DFT results

Task: estimate the r2SCAN result for Ni11CuSn2Te4 in #99.
Answer: volume per atom 15.4 Å^3/atom

Q: What does r2SCAN give for TmAl26B54 in #191?
A: The volume per atom is 8.6 Å^3/atom.

Task: estimate the r2SCAN result for BeZnP4 in #76.
Answer: volume per atom 18.0 Å^3/atom

Q: What does r2SCAN give for Ba3AuO4 in #51?
A: The volume per atom is 19.2 Å^3/atom.

Task: estimate the r2SCAN result for In2Hf7N8 in #166.
Answer: volume per atom 13.4 Å^3/atom

Q: What does r2SCAN give for Ti2FeHg2 in #139?
A: The volume per atom is 17.3 Å^3/atom.

Task: estimate the r2SCAN+rVV10 result for indium sesquiselenide in #36.
Answer: volume per atom 27.2 Å^3/atom
Measurements on In2Se3 (R-3m) find a volume of 27.85 Å³/atom (diffraction).

Task: estimate the r2SCAN result for K2Ba7Al12O24Te in #160.
Answer: volume per atom 19.4 Å^3/atom

Task: estimate the r2SCAN result for titanium(IV) oxide in #12.
Answer: volume per atom 11.9 Å^3/atom
Experiment gives TiO2 (P42/mnm) a volume of 10.40 Å³/atom (diffraction).

Task: estimate the r2SCAN result for NaCo2PtGeO8 in #12.
Answer: volume per atom 12.4 Å^3/atom

Q: What does r2SCAN give for HfMn2 in #194?
A: The volume per atom is 15.8 Å^3/atom.
Experimentally, HfMn2 (P63/mmc) has a volume of 14.79 Å³/atom (diffraction).

Q: What does r2SCAN+rVV10 give for Rb3Mg3CH3Cl8 in #25?
A: The volume per atom is 20.6 Å^3/atom.